First-principles data

Crystal  Space group  Case  Functional  Remark  Ionisation energy [eV]  measured
(100) monoclinic Cs2SrPb2Se4 surface  C2/m  8.3 Å thick film  DFT-HSE06  -  4.77  -
ZnTiO3  P-1  (001) surface, 10.0 Å film  TM  -  7.31  -
HoPO4  -  film with its surfaces parallel to the (110) planes, ~10 Å thick, outermost O replaced by S  DFT-r2SCAN  -  6.25  -
ceria (CeO2)  Fm-3m  (111) surface, 6.2 Å film  DFT-HSE06  -  7.14  CeO2 (Fm-3m): ionisation energy 7.55 eV (film, (111) face, photoelectron spectroscopy)
(11-20) trigonal In4P3As surface  P3m1  8.4 Å thick film  DFT-HSE06  -  5.73  -
(010) orthorhombic HfTi2SiO8 surface  Cmm2  9.7 Å thick film  DFT (LDA)  -  7.25  -
(110) cubic Ca2HgSn surface  Fm-3m  16.0 Å thick film  TASK  -  2.71  -
Y3Sc2InN6  Cmmm  (010) surface, 7.1 Å film  DFT-PBEsol  -  3.39  -
(010) monoclinic Li3OsO4 surface  C2/m  5.8 Å thick film  DFT-HSE06  not the ground state; doubtful  5.82  -
(100) tetragonal Mg2CdZnO4 surface  I-42m  9.4 Å thick film  DFT-r2SCAN  -  6.25  -
(001) trirutile Cr2TeO6 surface  -  13.7 Å thick film  DFT-r2SCAN  -  7.31  -
PtOF2  -  freestanding sheet  DFT-HSE06  -  10.36  -
(110) half-Heusler NaCdAs surface  -  18.4 Å thick film  DFT (LDA)  -  3.65  -
rhombohedral TiCl2  R3m  freestanding sheet, 4L  r2SCAN+D3(BJ)  doubtful  4.37  -
(010) orthorhombic SnZrS3 surface  Pnma  7.4 Å thick film  DFT-r2SCAN  -  6.22  -
(110) monoclinic Hg2InSe surface  C2/m  7.8 Å thick film  DFT-r2SCAN  -  4.83  -
CaMgSb2  -  film with its surfaces parallel to the (100) planes, ~9 Å slab cut parallel to {100} of the tetragonal parent structure, with Zn occupying the outermost Mg sites  DFT-HSE06  -  4.44  -
(010) monoclinic SrTiO3 surface  P21/m  5.8 Å thick film  WC  -  4.71  SrTiO3 (cubic perovskite, Pm-3m): ionisation energy 7.5 eV ((001) face, photoelectron spectroscopy)
(100) tetragonal NaAlI4 surface  I-4  10.7 Å thick film  r2SCAN+rVV10  -  6.79  -
Hf2PtSe3Te3  Cm  sheet, 1 layer  HSE06+D3  doubtful: the cells may differ in a second way, such as a distortion that only some of them made, so their differences needn't come from the stated change  5.15  -
(100) orthorhombic ThCrS3 surface  Pnma  7.1 Å thick film  DFT-PBEsol  not the ground state  4.40  -
(11-20) rhombohedral Zn5S2SeTe2 surface  R3m  4.0 Å thick film  HISS+SOC  -  6.49  -
(11-20) trigonal MgZn2O3 surface  P-3m1  9.0 Å thick film  HISS  -  6.31  -
(100) orthorhombic Ga4AlPSb4 surface  Imm2  4.2 Å thick film  DFT-PBEsol  -  4.77  -